compound, space group, case, experiment, theory, remark, volume [Å³/atom]
WMnAs, P4/nmm, -, -, revTPSS, not the ground state, 15.6
Y2ZnSnO6, C2/m, at 2.5 GPa, -, r²SCAN, -, 12.2
Ga2Al2NP3, Cm, +1% biaxial strain in the (100) plane, -, PET-OMat-S (machine-learned potential), -, 18.2
Co4Pd, I4/mmm, +1.5% biaxial strain in the (100) plane, -, PBEsol, -, 11.6
Ca3Ti2O7, Cmc21, at 5 GPa, -, r²SCAN, -, 11.6
CsInZnSe2, Cmme, -, -, HSE06, -, 34.6
Ir2PtMn, Pmmm, -, -, PBEsol, -, 13.7
Ga8Al4AsPSb10, Cm, -, -, PBEsol, -, 27.5
Hf3VFe8, R3m, -, -, PBEsol, doubtful, 13.1
LaPt2Zn2, I4/mmm, -, -, PBEsol, -, 18.9
ordered In0.875Al0.125Sb, Pmm2, -, -, PET-OMAD-S (machine-learned potential), -, 26.2
Ti3SiB, Cmcm, at 6 GPa, -, PET-OMAD-S (machine-learned potential), -, 13.3
Zn5Hg2Se7, R3m, -, -, r²SCAN, -, 24.6
AgCu2Ru5, Cm, -, -, HSE06, -, 13.5
CaV2O4, Cmcm, -, CaV2O4 (Pnma): volume = 10.54 Å³/atom (diffraction), PBEsol, not the ground state; doubtful, 9.9
Mg4NiRhFe2Sb4, I222, -, -, PET-OMat-S (machine-learned potential), -, 19.0